LuCo2 (Fd-3m): theory against experiment

Volume
- calculated, LDA: 13.19 Å³/atom
- experiment: 15.06 Å³/atom (diffraction)

Band gap
- calculated, LDA: 0.00 eV
- experiment: 0 eV (a metal, no gap)